Calculated properties

Task: estimate the GGA-PBE result for rhombohedral Hf2Zr2CN3 (R3m).
Answer: E_f -1.59 eV atom⁻¹

Task: estimate the GGA-PBEsol result for orthorhombic Ta2S5 (Pmmn).
Answer: E_f -0.68 eV atom⁻¹

Task: estimate the PET-MAD-S 1.6+D3(BJ) (machine-learned potential) result for monoclinic Sc5AlN6 (C2/m).
Answer: E_f -2.14 eV atom⁻¹

Q: What does MACE-MPA-0 (machine-learned potential) give for trigonal InGaAlAs3 (P3m1)?
A: The E_f is -0.33 eV atom⁻¹.

Task: estimate the GGA-PBEsol result for tetragonal Sn3PbSeS3 (P4/mmm).
Answer: E_f -0.46 eV atom⁻¹

Q: What does GGA-PBE give for β-NaS (P63/mmc) (remark: doubtful: it includes the strain energy of another functional's geometry)?
A: The E_f is -0.90 eV atom⁻¹.
In the lab, it shows a formation enthalpy of -398 kJ/mol for Na2S2 (powder, 298.15 K, experimental value quoted from the National Bureau of Standards tables).

Q: What does PW91 give for orthorhombic SnGeTi2O8 (Pmmm) (remark: doubtful: it includes the strain energy of another functional's geometry)?
A: The E_f is -2.32 eV atom⁻¹.

Q: What does PET-OMat-S (machine-learned potential) give for hexagonal Mg3La3TlGa2 (P-6)?
A: The E_f is -0.44 eV atom⁻¹.

Task: estimate the PET-MAD-S 1.6 (machine-learned potential) result for rhombohedral zinc germanium dinitride (R3m).
Answer: E_f -0.19 eV atom⁻¹

Task: estimate the PET-OMat-S (machine-learned potential) result for rhombohedral Pb2SSe (R-3m).
Answer: E_f -0.56 eV atom⁻¹

Task: estimate the MACE-MPA-0 (machine-learned potential) result for trigonal hafnium(IV) telluride (P-3m1) (remark: doubtful: it includes the strain energy of another functional's geometry).
Answer: E_f -0.83 eV atom⁻¹

Q: What does DFT-LDA give for rhombohedral Mg4Ti2SiGeO12 (R3) (remark: doubtful: it includes the strain energy of another functional's geometry)?
A: The E_f is -2.93 eV atom⁻¹.

Q: What does r2SCAN+rVV10 give for a sheet of CdBrI (P3m1) (1 layer) (remark: doubtful: it includes the strain energy of another functional's geometry)?
A: The E_f is -1.02 eV atom⁻¹.

Task: estimate the DFT-LDA result for monoclinic Al2TaNbO8 (Cm).
Answer: E_f -3.32 eV atom⁻¹

Task: estimate the MACE-MPA-0+D3(BJ) (machine-learned potential) result for an isolated sheet of monoclinic WMoS4 (Cm) (layer number N = 1).
Answer: E_f -0.88 eV atom⁻¹

Q: What does optB88-vdW give for an isolated sheet of monoclinic TaNbS4 (P2/m) (layer number N = 1) (remark: doubtful: it includes the strain energy of another functional's geometry)?
A: The E_f is -1.18 eV atom⁻¹.

Task: estimate the GGA-PBEsol result for monoclinic PtNiGe2 (P21/m).
Answer: E_f -0.45 eV atom⁻¹

Task: estimate the PET-OMat-S (machine-learned potential) result for monoclinic SnGeSe4 (P2/m) (remark: doubtful: it includes the strain energy of another functional's geometry).
Answer: E_f -0.20 eV atom⁻¹

Q: What does PBE+D3(BJ) give for an isolated sheet of rhombohedral BiSbSe2Te (R3m) (layer number N = 1)?
A: The E_f is -0.17 eV atom⁻¹.

Q: What does PET-OMat-S (machine-learned potential) give for monoclinic Si3Ge3N8 (C2)?
A: The E_f is -0.56 eV atom⁻¹.

Q: What does GGA-PBEsol give for L11 NiCu?
A: The E_f is 0.01 eV atom⁻¹.

Task: estimate the GGA-PBEsol result for an isolated sheet of trigonal Sn4S4Te3Se (P3m1) (layer number N = 1) (remark: doubtful: it includes the strain energy of another functional's geometry).
Answer: E_f -0.21 eV atom⁻¹

Task: estimate the BLYP result for rhombohedral Ti4C3N (R-3m) (remark: doubtful: it includes the strain energy of another functional's geometry).
Answer: E_f -1.23 eV atom⁻¹

Task: estimate the GGA-PBE result for Si6Sn5Ge (Cm).
Answer: E_f 0.12 eV atom⁻¹